According to AM05, fcc gold has a cell volume per atom of 17 A^3/atom. Experimentally, it has a volume of 16.88 Å³/atom (293 K, diffraction).